DFT results

AlB2N3 in Cm, no. 8, +2% biaxial strain in the (001) plane | rev-vdW-DF2 | energy relative to the unstrained cell: 10.66 meV/atom | mean in-plane stress, positive in tension: 9.597 GPa
A15 Nb3Sn in Pm-3n, -2% uniaxial strain along [111] | r2SCAN meta-GGA | lowest optical phonon at the zone centre (negative if imaginary): 88.03 cm⁻¹
O1-nickel dioxide | LDA+U (remark: doubtful: it relaxed to a cell whose proportions differ from the given one's by over 8%; without LO-TO splitting) | top optical phonon: 696 cm⁻¹
In2Al2PBi3 in R3m, no. 160 | PET-OMAD-S (machine-learned potential) | energy of formation: 0.05 eV per atom
sulfur (S) in P3_221, no. 154, +3.6% shear strain between [1-100] and [11-20] | PET-OMat-S+D3(BJ) (machine-learned potential) | energy relative to the unstrained cell: 0.684 meV/atom | shear stress: 0.257 GPa
lithium iron fluoride LiFeF4 in I-4, no. 82 | r2SCAN meta-GGA | energy of formation: -2.66 eV per atom
potassium lanthanum selenide KLaSe2 in R-3m, no. 166, on the lattice of KSmSe2 | r2SCAN meta-GGA (remark: without LO-TO splitting) | top optical phonon: 179 cm⁻¹
GeBi2SeTe3 in R3m, no. 160, +1.2% biaxial strain in the (11-20) plane | GFN1-xTB (tight binding) | energy relative to the unstrained cell: 2.123 meV/atom | mean in-plane stress, positive in tension: 1.024 GPa
GeSi3 in P-4m2 | WC | calculated smallest direct gap: 0.533 eV
lithium zinc nitride Li4ZnN2 in R-3m, no. 166 | TM | hole mass (harmonic mean over directions): 1.194 m_e
YInCO in R-3m | HSE06 hybrid DFT | calculated band gap: 1.26 eV
YTlSe2 in P63/mmc, +1% biaxial strain in the (0001) plane | GLLB-SC | calculated band gap: 2.48 eV
rhombohedral cesium germanium triiodide | HSE06 hybrid DFT | density: 4.312 g/cm³ | mean distance to the nearest neighbour: 3.046 Å | lattice constant a: 8.467 Å | lattice constant c: 10.91 Å | mean distance from the I site to its first shell of neighbours: 2.748 Å [observed: a = 8.358, c = 10.61 Å (293 K, diffraction)]
calcium zirconium manganese oxide Ca2ZrMnO6 in Fm-3m, no. 225 | MS-B86bl (remark: not the ground state) | volume: 12.2 Å³ per atom
W3VC4 in Cmm2 | PET-MAD-S 1.6 (machine-learned potential) | shear modulus (Hill average): 247.4 GPa | Young's modulus (Hill average): 587.5 GPa | Poisson's ratio (Hill average): 0.187 | longitudinal speed of sound in a polycrystal: 6.961 km/s | transverse speed of sound in a polycrystal: 4.318 km/s | elastic Debye temperature: 654.1 K
Al4NPAs2 in P-42m, no. 111, +1% biaxial strain in the (001) plane | r2SCAN meta-GGA | volume: 18.6 Å³ per atom
magnesium nickel oxide Mg5NiO6 in C2/m, no. 12 | rigid-ion Morse (force field) | shear modulus (Hill average): 103.2 GPa | Young's modulus (Hill average): 258.2 GPa | Poisson's ratio (Hill average): 0.250 | longitudinal speed of sound in a polycrystal: 8.764 km/s | transverse speed of sound in a polycrystal: 5.058 km/s | elastic Debye temperature: 790.2 K
KSr2NSe in P4/mmm, no. 123 | DFT (PBEsol) | energy of formation: -0.84 eV per atom
ordered SrZn0.5Cd1.5GaSi in C2, no. 5 | HSE06 hybrid DFT | density of states within about 0.2 eV of the Fermi level: 0.204 states/eV per atom
ordered In0.25Al0.75As0.5P0.5 in P3m1, no. 156 | AM05 | volume: 22.9 Å³ per atom
indium gallium thallium antimonide InGa3TlSb5 in R3m, no. 160 | r2SCAN+rVV10+SOC | energy of formation: -0.11 eV per atom
Zr2TaRh intermetallic in P4/mmm, no. 123 | HSE06 hybrid DFT | elastic Debye temperature: 311.6 K
beta-CoGa, +3% biaxial strain in the (111) plane | r2SCAN meta-GGA | lattice constant a: 2.886 Å | density: 8.897 g/cm³ | mean distance to the nearest neighbour: 2.423 Å | shortest distance from Ga to its first shell of neighbours: 2.423 Å | longest distance from Ga to its first shell of neighbours: 2.525 Å | strain normal to the (111) plane: -1.609 % [observed: unstrained CoGa (Pm-3m): a = 2.883 Å (diffraction)]
BaRh2GeAs in I4mm, no. 107, +3% biaxial strain in the (001) plane | rev-vdW-DF2 | lowest optical phonon at the zone centre (negative if imaginary): 79.90 cm⁻¹
Ba2CuO2F in R-3m | r2SCAN meta-GGA | static permittivity: 11.3
zinc-blende ZnS, +2.25% shear strain between [110] and [001] | Stillinger-Weber (force field) | energy relative to the unstrained cell: 0.750 meV/atom | shear stress: 0.551 GPa
AgPS in Pnma, no. 62, +1.2% biaxial strain in the (001) plane | SG4 | volume: 20.1 Å³ per atom
ordered ScTe0.5Se0.5 in P-6m2, no. 187 | HSEsol | density of states within about 0.2 eV of the Fermi level: 0.479 states/eV per atom | mean Fermi velocity: 3.472 10⁵ m/s
K3AuC4N4 in R3c | vdW-DF3-opt2 | volume: 19.3 Å³ per atom
CuBrCl in P2_1/m, no. 11 | r2SCAN+D3(BJ) (remark: doubtful) | volume: 23.4 Å³ per atom
Sn2GeSi5 in P-42m | DFT (PBEsol) | lowest optical phonon at the zone centre (negative if imaginary): 66.80 cm⁻¹
Ir2Ni4In2BC in I4/mmm, no. 139 | optB88-vdW | density of states within about 0.2 eV of the Fermi level: 0.551 states/eV per atom